Simulation summary

When AgTlSiSe4 (I-4) is calculated with PBEsol, the average volume per atom is 25.2 Å³/atom.
When FePd2Cu (P4/mmm) is calculated with EAM (force field), the average volume per atom is 13.4 Å³/atom.
When NbS2 (R-3m, rhombohedral) (under 1.5 GPa) is calculated with GFN1-xTB (tight binding), the average volume per atom is 15.6 Å³/atom.
We ran r2SCAN+D3(BJ)+SOC on TaRh2B4 (Immm, orthorhombic) (+1.5% strain applied along the [001] axis) and found that its average volume per atom is 9.4 Å³/atom.
When Ta2NbIr (Fm-3m, cubic) is calculated with HSE06, the average volume per atom is 16.6 Å³/atom.
When NaZnP (P-6m2) is calculated with SCAN, the average volume per atom is 20.4 Å³/atom.
When ordered InTe0.5S0.5 (Pmn21, orthorhombic) (+2% strain applied along the [001] axis) is calculated with PET-OMat-S (machine-learned potential), the average volume per atom is 30.8 Å³/atom.
We ran LDA on TaRuCoZn (F-43m, cubic) and found that its average volume per atom is 13.1 Å³/atom.
When rhombohedral BN (biaxial ε∥ = -1.5%, (0001) plane) is calculated with rev-vdW-DF2, the average volume per atom is 8.6 Å³/atom. In experiments on unstrained BN (F-43m), the volume is 5.91 Å³/atom (diffraction).
When Li2SOH2 (Pmn21, orthorhombic) is calculated with PBEsol, the average volume per atom is 10.7 Å³/atom.
When NaLa2TlTe4 (P2/m) is calculated with AM05, the average volume per atom is 35.8 Å³/atom.
We ran r2SCAN on YPd (Cmcm, orthorhombic) and found that its average volume per atom is 22.3 Å³/atom.
When Pt4Al3Sn5 (P-43m, cubic) is calculated with r2SCAN-L, the average volume per atom is 20.6 Å³/atom.
We ran PBEsol on Cd4Zn2Se5Te (P3m1, trigonal) (under 0.5 GPa) and found that its average volume per atom is 26.9 Å³/atom.
We ran r2SCAN+SOC on ZnGeSb (P-3m1) and found that its average volume per atom is 26.8 Å³/atom.
When MoPt2Au2 (P-3m1) is calculated with r2SCAN, the average volume per atom is 16.2 Å³/atom.
We ran PET-MAD-S 1.6 (machine-learned potential) on InGaSTe (Pmn21, orthorhombic) (remark: doubtful: it relaxed to a cell whose proportions differ from the given one's by over 8%) and found that its average volume per atom is 28.8 Å³/atom.
When Au2InGaS4 (I-4, tetragonal) is calculated with PBEsol, the average volume per atom is 22.1 Å³/atom.
We ran LDA on Ti6HfAl (P-6m2, hexagonal) and found that its average volume per atom is 16.6 Å³/atom.
When Ir10NiAg (I4/mmm, tetragonal) is calculated with HSEsol, the average volume per atom is 13.7 Å³/atom.
We ran PET-OMAD-S (machine-learned potential) on Au2ZnSiS4 (I-42m, tetragonal) and found that its average volume per atom is 20.0 Å³/atom.
We ran HSE12 on Sr3GeO5 (P-43m, cubic) and found that its average volume per atom is 16.5 Å³/atom.
We ran r2SCAN+SOC on TiZrMo2Si2 (I4mm) and found that its average volume per atom is 16.4 Å³/atom.
We ran CAM-B3LYP on PbCdSnSe3 (P3m1, trigonal) and found that its average volume per atom is 27.2 Å³/atom.